In2Ga2N3As (Pm) by GFN1-xTB (tight binding) => mean atomic volume 17.0 Å³ per atom
Ba$_4$AuVO$_6$ (barium gold vanadium oxide) (Cmcm) by PBE+U => mean atomic volume 19.7 Å³ per atom
NiRh$_2$Al$_5$ intermetallic (Pmm2) by PBE => mean atomic volume 14.3 Å³ per atom
Ru$_3$Ir intermetallic (Pmm2) by PBEsol => mean atomic volume 13.5 Å³ per atom
RbAu$_3$Se$_2$ (rubidium gold selenide) (P$\bar{3}$m1) by PET-OMAD-S (machine-learned potential) => mean atomic volume 27.9 Å³ per atom; vs expt.: volume = 28.17 Å³/atom (diffraction)
Co$_2$PBr (P$\bar{6}$m2), (0001)-plane biaxial strain: -0.5% by MACE-MPA-0 (machine-learned potential) => mean atomic volume 15.1 Å³ per atom
HfCrN$_2$ (hafnium chromium nitride) (P$\bar{6}$m2) by SevenNet-l3i5 (machine-learned potential) => mean atomic volume 10.5 Å³ per atom
ordered PbSn$_{0.5}$Ge$_{0.5}$ (P$\bar{4}$m2), -3% uniaxial deformation along [110] by PBEsol => mean atomic volume 34.5 Å³ per atom
InGa$_5$P$_3$As$_3$ (Cm), (001)-plane biaxial strain: -2.25% by PBEsol => mean atomic volume 21.6 Å³ per atom
K2NiF4-type K$_2$MgF$_4$ by vdW-DF-cx => mean atomic volume 15.4 Å³ per atom
SnGe (I-4m2) by PBE => mean atomic volume 23.8 Å³ per atom
antifluorite Na$_2$S (Fm$\bar{3}$m) by PBE => mean atomic volume 23.5 Å³ per atom; vs expt.: volume = 23.39 Å³/atom (diffraction)